Compound; Symmetry; Method; Remark; Atomic volume [Å^3/atom]; experiment
Ga2BNAs2; Cm; DFT (r2SCAN); -; 15.7; -
KNbO3; Amm2; DFT-LDA; -; 12.5; volume = 12.94 Å³/atom (diffraction)
Rh3Cd; P63/mmc; r2SCAN+SOC; -; 15.0; -
Cr2FeCoAl8; I4/mmm; PET-OMat-S (machine-learned potential); not the ground state; 13.6; -